Co$_3$Ta in P6$_3$/mmc by r²SCAN → mean atomic volume 12 Å^3/atom; vs experimental value: Co3Ta (Pm-3m): volume 12.36 Å³/atom (diffraction)
Hg$_2$Mg$_2$SSe$_3$ in R3m by PET-OMAD-S (machine-learned potential) → mean atomic volume 27 Å^3/atom
Mo$_5$TaTi$_2$ in P4/mmm by r²SCAN → mean atomic volume 16 Å^3/atom
HgCdTe$_2$ in P4/mmm by r²SCAN → mean atomic volume 28 Å^3/atom
VSi$_4$C$_5$ in R3m by MACE-MPA-0 (machine-learned potential) → mean atomic volume 11 Å^3/atom
CaPS$_3$ in R$\bar{3}$, +3% uniaxial strain along [1-100] by r2SCAN+D3(BJ) → mean atomic volume 24 Å^3/atom
AlAgSr$_2$ in P2$_1$/m by BEEF-vdW → mean atomic volume 34 Å^3/atom
Zr$_3$SeTe$_5$ in P3m1 by r2SCAN+D3(BJ) → mean atomic volume 30 Å^3/atom
Pt$_{18}$Fe$_4$CrV in I4/mmm, -1.6% biaxial strain in the (001) plane by GGA-PBEsol (remark: not the ground state) → mean atomic volume 14 Å^3/atom
Ga$_2$CoIr$_2$FeMn$_2$ in P$\bar{4}$m2 by MACE-MPA-0 (machine-learned potential) → mean atomic volume 13 Å^3/atom
YAlCl6 in C2, -1% biaxial strain in the (001) plane by HSE06+D3 → mean atomic volume 27 Å^3/atom
Al$_{10}$RhCuNi$_8$ in I4/mmm, +3% biaxial strain in the (001) plane by PET-OMat-S (machine-learned potential) → mean atomic volume 13 Å^3/atom
PdAuPt$_4$Co$_2$ in P4mm by r²SCAN → mean atomic volume 15 Å^3/atom
Al$_3$B$_2$Sb$_5$ in I$\bar{4}$m2, -4.5% biaxial strain in the (001) plane by HSE → mean atomic volume 23 Å^3/atom
Pb2In2O5 in Immm by SOGGA → mean atomic volume 24 Å^3/atom
AlGaSb2O8 in Cm by GGA-PBEsol → mean atomic volume 12 Å^3/atom
Hg$_2$MgSTe$_2$ in Cm, at 1.5 GPa by r²SCAN → mean atomic volume 30 Å^3/atom
Ag$_4$Pd$_4$Mg in I4/mmm by GGA-PBEsol → mean atomic volume 16 Å^3/atom
Hg$_5$Cd$_3$O$_8$ in P1, at 6 GPa by r2SCAN+D3(BJ) → mean atomic volume 14 Å^3/atom
Ba2CuO2F in R-3m by HSE → mean atomic volume 22 Å^3/atom
RuTiAs in P$\bar{6}$2m by r²SCAN → mean atomic volume 15 Å^3/atom
GaCdAgTe$_3$ in Cm, Cm order with 57% unlike pairs by HSE → mean atomic volume 32 Å^3/atom
AgLuS$_2$ in I4$_1$md by PET-OMAD-S (machine-learned potential) → mean atomic volume 20 Å^3/atom
Rh6Pt in C2/m, +1.6% uniaxial strain along [010] by GGA-PBEsol → mean atomic volume 14 Å^3/atom